orthorhombic PbCs₂SF₂ (space group #31) by r2SCAN meta-GGA -> calculated E_gap 2.0 eV
rhombohedral UPbO₄ (space group #166) by HSE06 hybrid DFT -> calculated E_gap 3.1 eV
monoclinic Cs₂TeSeS (space group #9), start: r²SCAN by GW (G0W0 from r2SCAN) -> calculated E_gap 2.4 eV
GaSe (space group P-6m2) by HSE06 hybrid DFT -> calculated E_gap 2.2 eV; vs experiment: band gap = 2.03 eV (300 K, quoted from Bube 1960)
Cu2P (space group Fm-3m) by r2SCAN meta-GGA -> calculated E_gap 0.0 eV
rhombohedral SnF₃ (space group #148) by HSE06 hybrid DFT -> calculated E_gap 4.5 eV
monoclinic WMgO₄ (space group #12) by HSE06 hybrid DFT -> calculated E_gap 5.9 eV; vs experiment: WMgO4 (P2/c): optical gap = 4.17 eV (at an unstated temperature, by ultraviolet–visible spectroscopy, on a sample made by solid-state reaction)
chalcopyrite CuBSe₂ by HSE06 hybrid DFT -> calculated E_gap 2.4 eV
CsGaTe2 (space group C2/c) by r2SCAN+rVV10 -> calculated E_gap 1.6 eV
LuTeCl (space group Pmmn) by HSE06 hybrid DFT -> calculated E_gap 1.8 eV
rhombohedral ZrGa₂Cl₆ (space group #148) by rVV10 -> calculated E_gap 2.7 eV
Ca5Sb3H (space group Pnma) by HSE06 hybrid DFT -> calculated E_gap 1.7 eV
orthorhombic CuAc₂RbTeSe₃ (space group #63) by HSE06 hybrid DFT -> calculated E_gap 1.7 eV
orthorhombic PON (space group #24) by r2SCAN meta-GGA -> calculated E_gap 5.8 eV
Tl3InCl4 (space group R-3m) by G0W0 with spin-orbit coupling -> calculated E_gap 2.9 eV
tetragonal Pb₂PoTe (space group #123) by HSE06 hybrid DFT -> calculated E_gap 0.7 eV
TiWO2(PO4)2 (space group Pc) by r2SCAN+rVV10 -> calculated E_gap 2.9 eV
rock-salt LaP (space group Fm-3m) by HSE06 hybrid DFT -> calculated E_gap 0.1 eV
monoclinic Cu₂C₆N₅H₄Br (space group #9) by DD-r2SCANH with spin-orbit coupling -> calculated E_gap 3.1 eV
orthorhombic CeSiO₄ (space group #63) by HSE06 hybrid DFT -> calculated E_gap 2.7 eV
Cd3Se2Br2 (space group P-4m2) by HSE06 hybrid DFT -> calculated E_gap 2.3 eV
rhombohedral CaNaF₃ (space group #161) by HSE06 hybrid DFT -> calculated E_gap 9.0 eV
orthorhombic YCa₂H₂F₅ (space group #44) by HSE06 hybrid DFT -> calculated E_gap 3.7 eV
tetragonal Tl₂TeBr₆ (space group #128) by HSE06 hybrid DFT -> calculated E_gap 2.6 eV; vs experiment: optical gap = 2.06 eV (optical)
trigonal ThLi₂As₂ (space group #164) by DD-RSH-CAM with spin-orbit coupling -> calculated E_gap 1.1 eV
rhombohedral GaSr₂SbO₆ (space group #148) by HSE06 hybrid DFT -> calculated E_gap 3.3 eV; vs experiment: GaSr2SbO6 (B-site ordered tetragonal double perovskite, I4/m): band gap = 3.83 eV (powder, 300 K, diffuse reflectance)
monoclinic NaAsTe₂ (space group #4) by GW (G0W0 from r2SCAN) -> calculated E_gap 1.5 eV
SbSCl (space group Pm) by HSE06 hybrid DFT -> calculated E_gap 2.7 eV
tetragonal Cu₃Te₂ (space group #99) by r2SCAN meta-GGA -> calculated E_gap 0.0 eV
tetragonal AlKO₂ (space group #92) by HSE06 hybrid DFT -> calculated E_gap 5.6 eV
triclinic TiMgCa₃N₄ (space group #2) by HSE06 hybrid DFT -> calculated E_gap 2.9 eV
ZnGa2O4 (space group Imma) by HSE06 hybrid DFT -> calculated E_gap 3.4 eV